PBEsol gives PdSiAs (space group F4̄3m) a density of 6.646 g/cm³, a mean distance to the nearest neighbour of 2.571 Å, a lattice constant a of 5.937 Å and a mean distance from the Pd site to its 8 nearest neighbours of 2.571 Å.

r2SCAN predicts that PbSi₅N₈ (space group R3̄m) has a density of 5.804 g/cm³, a mean distance to the nearest neighbour of 1.855 Å, a lattice constant a of 5.648 Å, a lattice constant c of 14.28 Å and a mean distance from the Pb site to its 6 nearest neighbours of 2.134 Å.

PBEsol predicts that ordered Nb₀.₅Ta₀.₅WMo₂ (space group R3̄m) has a density of 13.39 g/cm³, a mean distance to the nearest neighbour of 2.740 Å, a lattice constant a of 4.480 Å, a lattice constant c of 21.94 Å and a mean distance from the Nb site to its 8 nearest neighbours of 2.741 Å.

PBE predicts that rock-salt HfN (space group Fm-3m) has a density of 13.71 g/cm³, a mean distance to the nearest neighbour of 2.267 Å, a lattice constant a of 4.535 Å and a mean distance from the Hf site to its 6 nearest neighbours of 2.267 Å. In the lab, HfN (Fm-3m) shows a density of 13840 kg/m³ and a = 4.5 Å (NaCl type).

PBEsol predicts that B20 CoSi (space group P213) (-4.5% uniaxial strain along [110]) has a density of 6.988 g/cm³, a mean distance to the nearest neighbour of 2.260 Å, a shortest distance from Si to its first shell of neighbours of 2.248 Å and a longest distance from Si to its first shell of neighbours of 2.748 Å. As measured, unstrained CoSi (P213) has a density of 6.582 g/cm³ (X-ray).

PBE gives Ba2TiRuO6 (space group P4/mmm) a density of 6.594 g/cm³, a mean distance to the nearest neighbour of 2.166 Å, a lattice constant a of 5.736 Å, a lattice constant c of 3.977 Å and a mean distance from the Ba site to its 12 nearest neighbours of 2.850 Å.

PBE gives lead zirconium titanium selenide (Pb₃ZrTi₂Se₉) (space group P3̄m1) a density of 6.098 g/cm³, a mean distance to the nearest neighbour of 2.643 Å, a lattice constant a of 7.218 Å, a lattice constant c of 9.170 Å and a mean distance from the Se site to its 2 nearest neighbours of 2.592 Å.

PBEsol predicts that L12 NbZn₃ (space group Pm3̄m) has a density of 8.212 g/cm³, a mean distance to the nearest neighbour of 2.744 Å, a lattice constant a of 3.881 Å and a mean distance from the Nb site to its 12 nearest neighbours of 2.744 Å. Measurements on NbZn3 (Pm-3m) find a = 3.932 Å (Cu3Au type).

PBEsol gives Sr2HfSnO6 (space group P4/mmm) a density of 6.950 g/cm³, a mean distance to the nearest neighbour of 2.202 Å, a lattice constant a of 4.090 Å, a lattice constant c of 8.121 Å and a mean distance from the Hf site to its 6 nearest neighbours of 2.043 Å.

r²SCAN+D3(BJ) gives TiReS₂Te₂ (space group P3m1) a density of 6.877 g/cm³, a mean distance to the nearest neighbour of 2.519 Å, a lattice constant a of 3.477 Å, a lattice constant c of 12.76 Å and a mean distance from the Re site to its 6 nearest neighbours of 2.547 Å.

r2SCAN gives HfTi2RuO8 (space group Pm) a density of 6.317 g/cm³, a mean distance to the nearest neighbour of 1.964 Å, a lattice constant a of 4.632 Å, a lattice constant b of 3.080 Å, a lattice constant c of 9.274 Å and a β of the conventional cell of 90.32 °.

PBEsol predicts that ordered SrHf₀.₅Zr₀.₅O₃ (space group P4/mmm) has a density of 6.447 g/cm³, a mean distance to the nearest neighbour of 2.223 Å, a lattice constant a of 5.819 Å, a lattice constant c of 4.114 Å and a mean distance from the Sr site to its 12 nearest neighbours of 2.910 Å.

PBEsol gives yttrium scandium gallium nitride (YSc₃GaN₅) (space group R3m) a density of 5.280 g/cm³, a mean distance to the nearest neighbour of 2.234 Å, a lattice constant a of 3.204 Å, a lattice constant c of 38.59 Å and a mean distance from the Ga site to its 6 nearest neighbours of 2.187 Å.

rev-vdW-DF2 predicts that WSbF (space group P-6m2) has a density of 9.982 g/cm³, a mean distance to the nearest neighbour of 2.595 Å, a lattice constant a of 3.025 Å, a lattice constant c of 13.63 Å and a mean distance from the Sb site to its 9 nearest neighbours of 2.968 Å.

PBEsol predicts that HfSiC₂ (space group P6₃mc) (P3m1-ordered, unlike-pair fraction 50%) has a density of 7.397 g/cm³ and a mean distance to the nearest neighbour of 1.964 Å.

PBE predicts that niobium oxide (NbO₄) (space group P4/mcc) has a density of 4.819 g/cm³, a mean distance to the nearest neighbour of 1.624 Å, a lattice constant a of 4.464 Å, a lattice constant c of 5.427 Å and a mean distance from the O site to its 5 nearest neighbours of 2.114 Å.

PBEsol gives Pt₃Ni₃Sn₂ intermetallic (space group P4̄m2) a density of 14.44 g/cm³, a mean distance to the nearest neighbour of 2.691 Å, a lattice constant a of 3.843 Å, a lattice constant c of 7.779 Å and a mean distance from the Sn site to its 12 nearest neighbours of 2.729 Å.

PBE predicts that ordered InTe₀.₅S₀.₅ (space group Fdd2) has a density of 5.190 g/cm³, a mean distance to the nearest neighbour of 2.644 Å, a lattice constant a of 10.60 Å, a lattice constant b of 22.13 Å and a lattice constant c of 8.496 Å.

PBEsol predicts that Ga4SeS3 (space group Pm) has a density of 4.133 g/cm³, a mean distance to the nearest neighbour of 2.337 Å, a lattice constant a of 5.320 Å, a lattice constant b of 3.675 Å, a lattice constant c of 9.333 Å and a β of the conventional cell of 90.77 °.

PBEsol predicts that carbon dioxide (CO₂) (space group P6₂22) has a density of 3.009 g/cm³, a mean distance to the nearest neighbour of 1.389 Å, a lattice constant a of 4.258 Å, a lattice constant c of 4.640 Å and a shortest distance from C to another atom of 1.389 Å. When CO2 (solid, Pa-3) is measured, the density is 1.53 g/cm³ (solid).

PBEsol predicts that strontium iron oxide (SrFeO₂) (space group P4/mmm) has a density of 5.460 g/cm³, a mean distance to the nearest neighbour of 2.349 Å, a lattice constant a of 3.370 Å, a lattice constant c of 4.698 Å and a mean distance from the Sr site to its 6 nearest neighbours of 2.372 Å. When it is measured, a = 3.991, c = 3.475 Å (295 K, synchrotron powder X-ray diffraction).

PBE predicts that AuGaAsCl (space group I2₁2₁2₁) has a density of 5.604 g/cm³, a mean distance to the nearest neighbour of 2.425 Å, a lattice constant a of 5.919 Å, a lattice constant b of 6.625 Å, a lattice constant c of 11.40 Å and a mean distance from the Au site to its 4 nearest neighbours of 2.946 Å.

PBEsol gives B₃InP₄ (space group P4̄m2) a density of 3.939 g/cm³, a mean distance to the nearest neighbour of 2.053 Å, a lattice constant a of 3.357 Å, a lattice constant c of 10.14 Å and a mean distance from the In site to its 4 nearest neighbours of 2.463 Å.

PBEsol gives ordered Zr₀.₅Ti₀.₅N (space group C2) a density of 6.533 g/cm³, a mean distance to the nearest neighbour of 2.142 Å, a lattice constant a of 5.388 Å, a lattice constant b of 9.326 Å, a lattice constant c of 5.384 Å and a β of the conventional cell of 109.6 °.

PBEsol predicts that barium aluminum hafnium oxide (Ba₃Al₂HfO₈) (space group Cm) has a density of 6.951 g/cm³, a mean distance to the nearest neighbour of 2.045 Å, a lattice constant a of 13.82 Å, a lattice constant b of 3.739 Å, a lattice constant c of 7.443 Å and a β of the conventional cell of 106.3 °.

PBEsol predicts that ordered In₀.₅Al₀.₅Sn₂P (space group P6̄m2) has a density of 6.033 g/cm³, a mean distance to the nearest neighbour of 2.805 Å, a lattice constant a of 3.785 Å, a lattice constant c of 15.06 Å and a mean distance from the P site to its 6 nearest neighbours of 2.737 Å.

PBE+D3(BJ) predicts that ordered MoS₀.₇₅Se₁.₂₅ (space group P3m1) (P3m1-ordered, unlike-pair fraction 10%) has a density of 6.449 g/cm³, a mean distance to the nearest neighbour of 2.475 Å, a lattice constant a of 3.227 Å and a lattice constant c of 24.98 Å.

PBEsol gives ordered Ga₀.₇₅Al₀.₂₅As (space group Fmm2) a density of 4.833 g/cm³ and a mean distance to the nearest neighbour of 2.461 Å.

PBE predicts that ordered AuGa₁.₅Al₀.₅P₃ (space group Cm) has a density of 5.386 g/cm³, a mean distance to the nearest neighbour of 2.372 Å, a lattice constant a of 19.82 Å, a lattice constant b of 3.841 Å, a lattice constant c of 6.869 Å and a β of the conventional cell of 105.8 °.

PBE gives rock salt lanthanum monoantimonide (space group Fm3̄m) (under biaxial strain of -2% in the (001) plane) a density of 6.398 g/cm³, a mean distance to the nearest neighbour of 3.207 Å, a shortest distance from Sb to its first shell of neighbours of 3.207 Å, a longest distance from Sb to its first shell of neighbours of 3.288 Å and a strain normal to the (001) plane of 0.475 %.

PBEsol gives indium aluminum phosphide (In₂AlP₃) (space group P3m1) a density of 4.086 g/cm³, a mean distance to the nearest neighbour of 2.450 Å, a lattice constant a of 4.059 Å, a lattice constant c of 9.955 Å and a mean distance from the P site to its 4 nearest neighbours of 2.488 Å.

PBEsol gives Co (space group Fm-3m) a density of 9.392 g/cm³, a mean distance to the nearest neighbour of 2.452 Å, a lattice constant a of 3.467 Å and a mean distance from the Co site to its 12 nearest neighbours of 2.452 Å. When it is measured, the density is 8.8 g/cm³ (fcc, 298 K) and a = 3.544 Å (β, fcc, 298 K).